* WMoS2Te2 (P3m1): LDA computed E_g 0.37 eV
* ordered PbHf0.5Ti0.5O3 (P4/mmm), at 15 GPa: PBE0 computed E_g 3.48 eV
* ordered Sr0.5Ca0.5Br2 (P4/nmm), on the lattice of SrPbBr4: r²SCAN+rVV10 computed E_g 3.34 eV
* In9Al2GaTe3Se9 (P31m), +2% biaxial strain in the (0001) plane, other dimensions held: r²SCAN+D3(BJ)-ATM computed E_g 0.64 eV
* ordered InSe0.5S0.5 (P-6m2), at 0.5 GPa: r²SCAN+D4 computed E_g 0.83 eV
* ScCu2AlO4 (C2/m): PBEsol computed E_g 2.01 eV
* Pd3Bi2CuSn2 (Pmm2): WC computed E_g 0.00 eV
* ilmenite ZnSnO3: HSE06@PBE computed E_g 3.28 eV; vs experiment: band gap = 3.7 eV (powder, optical absorption)
* NbS2, ultrathin sheet, +3% uniaxial strain in its plane, at right angles to a shortest lattice vector: GFN1-xTB (tight binding) computed E_g 0.00 eV
* Cs2NaBiI6 (Fm-3m): HSE06@PBE computed E_g 2.98 eV
* cuprite Cu2O, +4.5% uniaxial strain along [110], other dimensions held: SCAN computed E_g 0.67 eV; vs experiment: unstrained Cu2O (Pn-3m): band gap = 2.0 eV (bulk)
* ordered CuIn0.5Ga0.5O2 (P-3m1): PBE computed E_g 0.37 eV
* BiTe (R-3m), +1.5% biaxial strain in the (0001) plane: PBEsol computed E_g 0.00 eV
* calcite-type ZnCO3: LDA computed E_g 3.71 eV
* SnGe3 (P-3m1): RPBE computed E_g 0.00 eV
* Cu3TaTe4 (P-43m): PBEsol computed E_g 1.04 eV
* ordered Hf0.4Zr0.4Ti0.2N (R-3m): r²SCAN computed E_g 0.00 eV
* alpha-NaN3, at 3 GPa: GW (G0W0 from PBE) computed E_g 7.84 eV
* MgSnO3 (C2/m): PBEsol computed E_g 1.64 eV; vs experiment: MgSnO3 (phase not stated): optical gap = 3.38 eV (film, direct allowed, spray-deposited from 1:1 Mg:Sn solution, annealed at 500 C, Tauc plot)
* fluorite CdF2 (Fm-3m), on the lattice of CaF2: GW (G0W0 from PBE) computed E_g 5.34 eV; vs experiment: unstrained CdF2 (Fm-3m): band gap = 7.8 eV (an indirect gap, at an unstated temperature)
* zircon-type LuPO4 (I4_1/amd), at 10 GPa: PBE0@PBE computed E_g 9.26 eV; vs experiment: LuPO4 (I41/amd) at ambient pressure: band gap = 8.27 eV (approximate)
* ordered MoSe1.5Te0.5 (P3m1): PBE+D3(BJ) computed E_g 0.57 eV; vs experiment: MoSe1.5Te0.5 (alloy, P63/mmc): optical gap = 1.42 eV (1 layer, photoluminescence peak)
* TaZr2N3 (I4/mmm), +4.5% uniaxial strain along [100]: r²SCAN computed E_g 0.00 eV
* Mg2ZnO3 (P-3m1), -0.8% biaxial strain in the (0001) plane: HSE06@PBE computed E_g 5.04 eV
* LuGaAl2O6 (R3): SCAN computed E_g 4.40 eV
* HfSi3O8 (P3m1), on the lattice of GeSi3O8: HSE06@PBE computed E_g 6.27 eV
* Sc2AlN3 (C2/m): PBEsol computed E_g 0.31 eV
* PbZnSSe (P3m1), at 4 GPa: HSE06@PBE computed E_g 1.15 eV
* monoclinic RhBi2, -3% biaxial strain in the (001) plane: LDA computed E_g 0.00 eV; vs experiment: unstrained RhBi2 (phase not stated): band gap = 0 eV (a metal, no gap)
* ordered Mg0.5Zn2.5Sb2 (P-42m): LDA computed E_g 0.00 eV
* wurtzite MgTe, +1.5% biaxial strain in the (0001) plane, other dimensions held: optB88-vdW computed E_g 2.29 eV; vs experiment: unstrained MgTe (β, wurtzite, P63mc): band gap = 3.49 eV (direct)
* MoW2O9 (Cmmm): HSEsol computed E_g 1.20 eV